{"compound": "CNNb₂", "space_group": "Imm2", "system": "under biaxial strain of +0.5% in the (001) plane", "method": "DFT (PBE)", "mean atomic volume [Å^3/atom]": 11.3}
{"compound": "In7P6As", "space_group": "Imm2", "system": "-1% uniaxial strain along [001]", "method": "GFN1-xTB (tight binding)", "mean atomic volume [Å^3/atom]": 26.7}
{"compound": "BaGeO₉Si₃", "space_group": "P6̄c2", "method": "WC", "computed band gap [eV]": 3.90}
{"compound": "Al2SiO5", "space_group": "Pnnm", "system": "+4.5% uniaxial strain along [001]", "lab value": "unstrained Al2SiO5 (andalusite, Pnnm): band gap = 9.2 eV (300 K, normal-incidence specular reflectance)", "method": "r²SCAN+rVV10", "computed lowest direct band-gap energy E_dir [eV]": 5.225}
{"compound": "2H-CSi", "space_group": "P6₃mc", "lab value": "CSi (3-layer polytype, F-43m): highest zone-centre phonon = 795 cm⁻¹ (Raman)", "method": "SevenNet-l3i5 (machine-learned potential)", "remark": "without LO-TO splitting", "highest Γ-point phonon frequency [1/cm]": 787}
{"compound": "ordered Hf₀.₅Zr₀.₅GeO₄", "space_group": "I4̄", "method": "DFT (PBE)", "m_e* [m_0]": 0.81}
{"compound": "ordered Sn₀.₅Ge₀.₂₅Si₀.₂₅O₂", "space_group": "I4̄", "method": "DFT (PBEsol)", "mean atomic volume [Å^3/atom]": 10.3}
{"compound": "CoCu₂Ti", "space_group": "P4mm", "system": "+1.5% biaxial strain parallel to (001), zero out-of-plane strain", "method": "DFT-LDA", "DOS(E_F) [states/eV per atom]": 0.482, "⟨v_F⟩ [10⁵ m/s]": 3.413}
{"compound": "Nb2Se2STe", "system": "sheet", "method": "DFT (PBEsol)", "density of electronic states g(E) within roughly 0.2 eV on either side of the Fermi level [states/eV per atom]": 0.859}
{"compound": "Ga3PAs2", "space_group": "Imm2", "method": "DFT (PBEsol)", "computed band gap [eV]": 0.85}
{"compound": "MnP-type GeNi", "system": "+0.8% axial strain in the [100] direction", "method": "DFT (PBEsol)", "density of electronic states g(E) within roughly 0.2 eV on either side of the Fermi level [states/eV per atom]": 0.272}
{"compound": "C₅GeSi₄Sn₂", "space_group": "P3m1", "system": "under biaxial strain of +1.5% in the (0001) plane", "method": "PET-OMat-S (machine-learned potential)", "strain-induced change in total energy [meV/atom]": 5.518, "average in-plane stress (σ_xx + σ_yy)/2 (tensile > 0) [GPa]": 4.151}
{"compound": "ordered FeS₀.₇₅Te₀.₂₅", "space_group": "P4mm", "system": "under biaxial strain of +2% in the (001) plane", "method": "PBE+D3(BJ)", "remark": "doubtful", "out-of-plane strain normal to (001) [%]": -2.119}
{"compound": "TiNbW2Co8", "space_group": "P3m1", "system": "+2.25% biaxial strain in the (11-20) plane", "method": "PET-OMat-S (machine-learned potential)", "strain-induced change in total energy [meV/atom]": 13.78, "average in-plane stress (σ_xx + σ_yy)/2 (tensile > 0) [GPa]": 7.534}
{"compound": "ordered Zr₀.₅Ti₀.₅O₂", "space_group": "P2₁/m", "method": "MACE-MPA-0 (machine-learned potential)", "mean atomic volume [Å^3/atom]": 11.4}
{"compound": "Co₆Fe₂NiSi₃", "space_group": "I4/mmm", "method": "DFT (PBEsol)", "formation energy from the elements [eV atom⁻¹]": -0.40}
{"compound": "ZnGe2O5", "space_group": "P-1", "method": "DFT (PBEsol)", "formation energy from the elements [eV atom⁻¹]": -1.67}
{"compound": "Ag2CuIn", "space_group": "Pmm2", "method": "DFT (PBEsol)", "bulk modulus B [GPa]": 112}
{"compound": "GeSi2", "space_group": "Cm", "system": "+1.5% uniaxial strain along [001]", "method": "GFN1-xTB (tight binding)", "computed lowest direct band-gap energy E_dir [eV]": 0.485}
{"compound": "cubic CsF₃Pb", "space_group": "Pm3̄m", "system": "+0.75% axial strain in the [001] direction", "method": "PET-MAD-S 1.6 (machine-learned potential)", "strain-induced change in total energy [meV/atom]": 0.330, "uniaxial stress σ (positive in tension) [GPa]": 0.621}
{"compound": "B1 CrN", "method": "DFT (PBE)", "remark": "not the ground state", "net magnetic moment μ [μB per atom]": 1.22}
{"compound": "C₆Si₅Sn", "space_group": "P3m1", "system": "-1.5% axial strain in the [0001] direction", "method": "r²SCAN+D3(BJ)-ATM", "strain-induced change in total energy [meV/atom]": 4.151, "uniaxial stress σ (positive in tension) [GPa]": -8.005}
{"compound": "Ni8GeSi7", "space_group": "Pm", "system": "+1.5% biaxial strain in the (100) plane", "method": "SevenNet-0 (machine-learned potential)", "mean atomic volume [Å^3/atom]": 12.5}
{"compound": "Re3MoO12", "space_group": "P4/mmm", "method": "PET-OMat-S (machine-learned potential)", "mean atomic volume [Å^3/atom]": 13.7}